First-principles data

cubic CsSrHgSb (F-43m) / r²SCAN+rVV10 / average volume per atom 36.7 Å^3/atom
orthorhombic GeF2 (P2_12_12_1) / r²SCAN+D4 / magnetization M 0.00 μ_B/atom
rhombohedral NaMnCl3 (R3c) / r²SCAN+U / largest atomic magnetic moment 4.48 μB / magnetization 0.00 T / FM stabilisation energy against the most favourable competing order -25.8 meV per magnetic atom
TiSnF8 (Pc) / r²SCAN+rVV10 / E_exfol 19.5 meV/Å^2 / exfoliation energy without dispersion correction 7.6 meV/Å^2
trigonal TlSi2Te (P-3m1) / PBE / magnetization M 0.00 μ_B/atom
orthorhombic LaLu3O6 (Pmc2_1) / HSE06 / theoretical min. direct gap 5.99 eV
trigonal Rb3NaCr2O8 (P-3m1), spin polarization neglected / r2SCAN / theoretical VBM–CBM gap 3.36 eV
hexagonal HfCoSn (P-62m) / r2SCAN / modulus of rigidity 80 GPa / Young's modulus (Y) 203 GPa
monoclinic Cs2RbLaF6 (P2_1/c) / PBE / ρ 4.00 g/cm³ / E_coh 4.63 eV atom⁻¹
tetragonal CaBi3O4Cl3 (I4mm) / r²SCAN+rVV10 / magnetization M 0.00 μ_B/atom
Pd3Bi2S2 (I213) / r²SCAN+rVV10 / average volume per atom 20.7 Å^3/atom
cubic Cs2MgHgF6 (Fm-3m) / an optimally tuned hybrid (PBE-based) / SR exact-exchange weight from optimal tuning 39.9 % / spread Ω of the Wannier function used in the optimal tuning 0.60 Å²
CaLuIr3Al (P-6m2) / r2SCAN / magnetization M 0.00 μ_B/atom
orthorhombic Ca3Co7Ni2B6 (Cmmm) / r2SCAN / formation energy from the elements -0.24 eV atom⁻¹
Mn3CrO6 (Ia-3), transition: Curie / r²SCAN+U fit to orders / mean-field estimate of the Curie point from Jij fitted to spin-configuration energies 207 K / θCW (fit to energies of magnetic configurations) 168 K / magnon bandwidth from energy mapping 70 meV / spin-wave stiffness D from energy mapping 17 meV Å²
Ra2AuP (R-3m) / r2SCAN / magnetization M 0.00 μ_B/atom
hexagonal CaZrSe2 (P6_3/mmc) / r2SCAN / weight loss as selenium in the first decomposition step 13.7 %
orthorhombic In2IBr (Amm2) / HSEsol / formation energy from the elements -0.58 eV atom⁻¹
NaLi2BeAlS4 (P21), no spin / r²SCANh / theoretical VBM–CBM gap 5.10 eV
orthorhombic TlInI2 (Amm2) / HSE06 / theoretical min. direct gap 1.96 eV
monoclinic NaAcO2 (C2/c) / r2SCAN / average volume per atom 18.2 Å^3/atom
tetragonal Rh3Hg4Tl2 (I4/mcm) / r2SCAN / bulk modulus 88 GPa
orthorhombic Sc2NiSi2 (Immm) / PBE / ρ 4.17 g/cm³ / decomposition energy (negative if stable) 68 meV/atom / E_coh 5.23 eV atom⁻¹ / electronic density of states at the Fermi level N(EF) 0.91 per eV per atom
cubic KNa2P (Fm-3m) / r2SCAN / formation energy from the elements -0.41 eV atom⁻¹
Y3Mg3Co4 (Cmmm) / r2SCAN / average volume per atom 20.1 Å^3/atom
cubic ZrTiZn4 (F-43m) / r2SCAN / formation energy from the elements -0.34 eV atom⁻¹
tetragonal Cs2LiAsO4 (I-4) / HSE06 / theoretical VBM–CBM gap 5.97 eV
tetragonal AgRuF8 (P4/nmm) / PBE / formation energy from the elements -1.46 eV atom⁻¹
CaAu2ThO4 (C2/m) / HSE06 / theoretical min. direct gap 3.93 eV / ρ 8.47 g/cm³ / decomposition energy (negative if stable) 91 meV/atom
monoclinic Sr2FeTaO6 (P2_1/c) / r²SCAN+U / average volume per atom 12.5 Å^3/atom; vs experimental value: volume = 12.57 Å³/atom (diffraction)
Rb2MgH4 (Pnma) / an optimally tuned hybrid (PBE-based, with a spin-orbit correction) / theoretical Eg,dir − Eg,fund (OT hybrid functional) 0.03 eV
monoclinic Hg2OBr (C2/c) / r²SCAN+rVV10 / average volume per atom 21.3 Å^3/atom